First-principles data

## Ca3TiOS4 (P-1)
DFT (r2SCAN) results
calculated VBM–CBM gap: 0.55 eV

## K2MnH4 (Pnma)
hybrid DFT (HSE06) results
calculated VBM–CBM gap: 4.07 eV

## BaTiP2 (C2/c)
DFT (r2SCAN) results
calculated VBM–CBM gap: 0.19 eV

## NaAgMoO4 (Imma)
hybrid DFT (HSE06) results
calculated VBM–CBM gap: 3.95 eV

## YScS3 (Pnma)
hybrid DFT (HSE06) results
calculated VBM–CBM gap: 2.76 eV

## PbZr3O2 (Cmcm)
r2SCAN+rVV10 results
calculated VBM–CBM gap: 0.00 eV

## ZrWMoO7 (Cm)
r2SCAN+rVV10 results
calculated VBM–CBM gap: 0.00 eV

## Lu2MnO3(CN2) (P-6m2)
r2SCAN+rVV10 results
calculated VBM–CBM gap: 1.02 eV

## SnS3 (P2_1/m)
hybrid DFT (HSE06) results
calculated VBM–CBM gap: 1.03 eV

## Sr2CaSbN (P4/mmm)
HSE06 with spin-orbit coupling results
calculated VBM–CBM gap: 0.70 eV

## FeIn2Te4 (P-3m1)
hybrid DFT (HSE06) results
calculated VBM–CBM gap: 0.62 eV

## FeIr3 (P63/mmc)
DFT (r2SCAN) results
calculated VBM–CBM gap: 0.00 eV

## FeGa3O6 (R3m)
hybrid DFT (HSE06) results
calculated VBM–CBM gap: 3.04 eV
expt.: Ga1.5Fe0.5O3 (alloy, C2/m): band gap = 2.78 eV (film, doped, optical transmission)

## Mo3N20 (I4_1/amd)
DFT (r2SCAN) results
calculated VBM–CBM gap: 0.00 eV

## BeCN2 (Cmc2_1)
hybrid DFT (HSE06) results
calculated VBM–CBM gap: 1.97 eV

## NaSrGeRuO6 (P4/nmm)
DFT (r2SCAN) results
calculated VBM–CBM gap: 0.58 eV

## WNiRu (Pnma)
DFT (r2SCAN) results
calculated VBM–CBM gap: 0.00 eV

## PbTiTeO6 (P-31c)
r2SCANh results
calculated VBM–CBM gap: 2.55 eV

## Fr4SnTe4 (P-43n)
r2SCAN+rVV10 results
calculated VBM–CBM gap: 1.84 eV

## RbSrNbO4 (P2_12_12_1)
hybrid DFT (HSE06) results
calculated VBM–CBM gap: 5.98 eV

## V5Ru2Pt3 (P4/mmm)
DFT (r2SCAN) results
calculated VBM–CBM gap: 0.00 eV

## Y3BiO6 (P2_1)
r2SCAN+rVV10 results
calculated VBM–CBM gap: 2.59 eV

## silicon(IV) oxide (I-43m)
DFT (r2SCAN) results
calculated VBM–CBM gap: 6.54 eV
expt.: SiO2 (quartz, P3121): band gap = 9.0 eV (approximate)

## K2TeSe3 (P2_1/c)
hybrid DFT (HSE06) results
calculated VBM–CBM gap: 2.38 eV